Within GW (G₀W₀@PBE), half-Heusler TiPtSn (F-43m) (+1.5% biaxial strain in the (001) plane) is found to have a calculated minimum vertical band gap of 1.724 eV.
NaAu3Se2 (P-3m1) was studied in vdW-DF-cx, where its calculated minimum vertical band gap equals 1.346 eV.
In2TeS (Ima2, No. 46) was studied in GGA-PBE (remark: doubtful: the gap is so narrow that the bands may be crossed or inverted), where its calculated minimum vertical band gap equals 0.065 eV.
An atomically thin sheet of W2S3Se was studied in GGA-PBEsol, where its calculated minimum vertical band gap equals 1.875 eV.
MgIn2GeO6 (P-6m2, No. 187) (under 2 GPa) was studied in HSE06@PBE, where its calculated minimum vertical band gap equals 1.957 eV.
Si3As4 (P-43m) (on the lattice of Ge3As4) was studied in GW (G₀W₀@PBE), where its calculated minimum vertical band gap equals 0.968 eV.
Mg2ZnO3 (P-3m1) (+1.6% uniaxial strain along [0001], other dimensions held) was studied in HSE06@PBE, where its calculated minimum vertical band gap equals 4.929 eV.
Within GW (G₀W₀@PBE), carbon (C) (Ia-3, No. 206) is found to have a calculated minimum vertical band gap of 3.534 eV. As measured, C (diamond, Fd-3m) has a smallest direct gap of 7.3 eV.
Within GW (G₀W₀@PBE), O1-nickel dioxide (P-3m1, No. 164) (biaxial ε_∥ = +0.75%, (0001) plane) is found to have a calculated minimum vertical band gap of 1.707 eV.
Within PBE0@PBE, gallium orthophosphate (GaPO4) (Pnma, No. 62) is found to have a calculated minimum vertical band gap of 6.637 eV. As measured, GaPO4 (P3121) has a band gap of 7.1 eV.
Within HSE06@PBE, cubic Ba2BiSbO6 (biaxial ε_∥ = +1.2%, (001) plane) is found to have a calculated minimum vertical band gap of 3.949 eV.
Within HSE06@PBE, α-sodium disulfide (under 0.5 GPa) is found to have a calculated minimum vertical band gap of 2.800 eV.
SiGe (P3m1) (+2% biaxial strain in the (10-10) plane) was studied in GW (G₀W₀@LDA), where its calculated minimum vertical band gap equals 1.020 eV.
AlH3 (R-3c) was studied in GW (G₀W₀@PBE), where its calculated minimum vertical band gap equals 4.730 eV. When it is measured, the optical gap is 3.72 eV (powder, UV-vis diffuse reflectance absorption edge).
zinc germanium nitride (ZnGeN2) (R3m, No. 160) (applied [11-20]–[1-100] shear of +0.75%) was studied in PBE0, where its calculated minimum vertical band gap equals 1.006 eV. In the lab, unstrained ZnGeN2 (orthorhombic, Pna21) shows a band gap of 3.3 eV.
Within GGA-PBE, LaLuAl2O6 (R32, No. 155) (under 8 GPa) is found to have a calculated minimum vertical band gap of 4.893 eV.